DFT results

| Compound | Space group | System | lab value | Theory | Result |
|---|---|---|---|---|---|
| FePt3 | P4/mmm, No. 123 | - | FePt3 (Pm-3m): ordered moment 3.3 μB (for Fe, in the phase with alternating ferromagnetic (110) sheets, on a bulk sample) | vdW-DF2 | electronic density of states near the Fermi level (within about 0.4 eV) 0.963 states/eV per atom; highest spin moment of any atom 3.209 Bohr magnetons |
| Cs2IrFCl5 | I4mm, No. 107 | - | - | r2SCAN | electronic density of states near the Fermi level (within about 0.2 eV) 0.605 states/eV per atom; spin polarisation of the electronic states near the Fermi level -99.37 %; highest spin moment of any atom 0.516 Bohr magnetons |
| Rb2CaZn2Se4 (010) | C2/m, No. 12 | 6.2 Å thick layer | - | PBEsol | surface energy σ 0.6 J m-2 |
| niobium gallium carbide MAX phase | - | - | - | LDA | electronic density of states near the Fermi level (within about 0.4 eV) 0.414 states/eV per atom |